Computed values

ordered Mg0.375Zn0.625S0.875Se0.125 (P3m1, no. 156)
functional: PET-OMat-S (machine-learned potential)
remark: without LO-TO splitting
top zone-centre optical mode: 383 cm-1

TiMo (Cmmm, no. 65), +1% biaxial strain in the (001) plane
functional: revPBE
electronic DOS in a window of about ±0.2 eV centered on the Fermi energy: 1.176 states/eV per atom
average v_F: 4.445 10⁵ m/s

K2Sn2O3 (I213), +1.6% biaxial strain in the (111) plane
functional: WC
volume per atom: 21 Å3/atom
observed: unstrained K2Sn2O3 (R-3m): volume 21.28 Å³/atom (diffraction)

Co4B3 (C2/c, no. 15), +0.5% uniaxial strain along [001]
functional: PET-OMat-S (machine-learned potential)
volume per atom: 8 Å3/atom